| Compound | Symmetry | Method | Remark | Formation energy [eV per atom] | measured |
|---|---|---|---|---|---|
| CsPt2Te3 | R-3m | BLYP | - | -0.6 | - |
| B2Al2N3P | Pm | MS2 | doubtful: it includes the strain energy of another functional's geometry | -0.8 | - |
| PbSrTi2O6 | Pmm2 | optB86b-vdW | doubtful: it includes the strain energy of another functional's geometry | -3.0 | - |
| ScIn2GaO6 | R3 | rSCAN | doubtful: it includes the strain energy of another functional's geometry | -2.4 | - |
| AuGaTe2 | P-6m2 | PBE+D3 | doubtful: it includes the strain energy of another functional's geometry | 0.0 | - |
| CrMoN2 | Cm | WC | doubtful: it includes the strain energy of another functional's geometry | -0.6 | - |
| InCu3S3 | R-3 | MACE-MPA-0 (machine-learned potential) | - | -0.3 | - |
| ZrTe | Fm-3m | GGA-PBEsol | - | -0.6 | - |
| HgPbBi2 | P4/mmm | GGA-PBEsol | - | 0.0 | - |
| Sn2CGe | Pmm2 | DFT-LDA | - | 0.7 | - |
| Sb2S3 | C2/m | SevenNet-0+D3(BJ) (machine-learned potential) | - | -0.4 | Sb2S3 (Pnma): formation enthalpy -36 kcal/mol, or -0.312 eV/atom (298 K) |
| AlNO4 | P3221 | GGA-PBE | doubtful: it includes the strain energy of another functional's geometry | -0.9 | - |
| ZrC | R-3m | GGA-PBEsol | - | 0.2 | ZrC (cubic, NaCl-type, Fm-3m): formation enthalpy -184.6 kJ/mol, or -0.9566 eV/atom |
| WRe2 | Fmmm | PET-OMat-S (machine-learned potential) | - | 0.2 | - |
| V6CN2 | P312 | r²SCAN | doubtful: it includes the strain energy of another functional's geometry | -1.0 | - |
| Fe2CoPt | Immm | DFT-LDA | doubtful: it includes the strain energy of another functional's geometry | 0.1 | - |
| Y2ScInN4 | P2/m | r²SCAN | doubtful: it includes the strain energy of another functional's geometry | -1.5 | - |
| FeCoPt2 | Fm-3m | GGA-PBE | not the ground state; doubtful: it includes the strain energy of another functional's geometry | 0.0 | - |
| AuBiS2 | P3m1 | MACE-MPA-0 (machine-learned potential) | - | 0.0 | - |
| Hf2GeTiO8 | Pm | GGA-PBEsol | - | -2.9 | - |
| Pb2TiZrO6 | P4/mmm | GGA-PBE | - | -2.3 | - |
| CoPt3Si4 | Pm | optB88-vdW | doubtful: it includes the strain energy of another functional's geometry | -0.6 | - |
| Na5Cr2Ni4O12 | P-1 | PBE+U | - | -1.6 | - |
| TiHf2CN2 | P-3m1 | PET-OMat-S (machine-learned potential) | - | -1.5 | - |
| Mn2Co3Ni3 | P4mm | SCAN | doubtful: it includes the strain energy of another functional's geometry | -0.1 | - |
| cubic LaMnO3 | - | WC | doubtful: it includes the strain energy of another functional's geometry | -2.7 | LaMnO3 (Pnma): formation enthalpy -1425 kJ/mol, or -2.954 eV/atom (298.15 K, experimental standard enthalpy) |
| HoCo2Ge | Pnma | GGA-PBE | - | -0.4 | - |
| In3Cu5O4 | C2/m | PW91 | doubtful: it includes the strain energy of another functional's geometry | -0.5 | - |
| Hf3W2Si3 | P63/mcm | GGA-PBE | - | -0.6 | - |
| Ga2PAs | P3m1 | PET-OMAD-S (machine-learned potential) | - | -0.3 | - |
| CdZnTe2 | R-3m | PET-OMAD-S (machine-learned potential) | - | -0.2 | - |
| MoWO5 | Amm2 | GGA-PBE | - | -2.0 | - |